Calculated properties

MACE-MPA-0 (machine-learned potential) run on NiPt2Ta (#139), +2% uniaxial strain parallel to [001] finished: atomic volume = 14.9 Å3/atom
HSE06+D3(BJ) run on O5V2 (#2) finished: atomic volume = 12.8 Å3/atom; vs observed: O5V2 (Pmmn): volume 12.91 Å³/atom (diffraction)
rSCAN run on MgAgAs-type GePtTi, +1.5% uniaxial strain parallel to [110] finished: atomic volume = 17.6 Å3/atom
TM run on ScPt2Cd (P4/mmm), at 20 GPa finished: atomic volume = 15.5 Å3/atom
r2SCAN+rVV10 run on SbGaS3 (R3m) finished: atomic volume = 21.5 Å3/atom
r2SCAN+rVV10 run on NbPt2Se4Te2 (Cm), -0.5% uniaxial strain along [010] finished: atomic volume = 23.8 Å3/atom
DFT (PBEsol) run on Ag2MgSnSTe3 (Cc) finished: atomic volume = 29.9 Å3/atom
rev-vdW-DF2 run on As8Te3 (#166), -4.5% (0001) biaxial strain finished: atomic volume = 23.7 Å3/atom
HSE06+D3 run on α-O, +2% uniaxial strain parallel to [010] (remark: doubtful: two programs disagree under rVV10) finished: atomic volume = 19.0 Å3/atom
DFT (r2SCAN) run on Be4Hg3S3Te4 (#160) finished: atomic volume = 24.0 Å3/atom
DFT (r2SCAN) run on Cs2O8Se2Sr (#166) finished: atomic volume = 17.9 Å3/atom
DFT (PBEsol) run on FeRuTaTl (#216) finished: atomic volume = 15.2 Å3/atom
SCAN run on Ge5TaTi4 (#123) finished: atomic volume = 15.7 Å3/atom
DFT (r2SCAN) run on Co3MoSi4 (#146), -0.5% (0001) biaxial strain finished: atomic volume = 11.7 Å3/atom
vdW-DF3-opt2 run on C2H9N11O8 (#15), at a pressure of 2 GPa finished: atomic volume = 8.4 Å3/atom; vs observed: C2H9N11O8 (C2/c) at ambient pressure: volume 9.38 Å³/atom (250 K, diffraction)
DFT (LDA) run on F6MgZr (#123) finished: atomic volume = 16.1 Å3/atom